Calculated properties

Calculations on rhombohedral LiRhS2 in R-3m, rhombohedral with PBEsol yield a lowest optical phonon at the zone centre (negative if imaginary) of 138.7 cm⁻¹.

Calculations on Ba2Cu6In in P-3m1 (on the lattice of Ba2Ag6In) with HSE06 yield a computed band gap of 0.0 eV.

When Ba2ZnWO6 (Fm-3m) is measured, the volume is 13.37 Å³/atom (diffraction). Calculations on double perovskite barium zinc tungstate with HSE06 yield a volume of 13 Å³ per atom.

Calculations on tetragonal Rh2CoSi in I4/mmm, tetragonal with PET-OMat-S (machine-learned potential) yield an energy of formation of -0.4 eV per atom.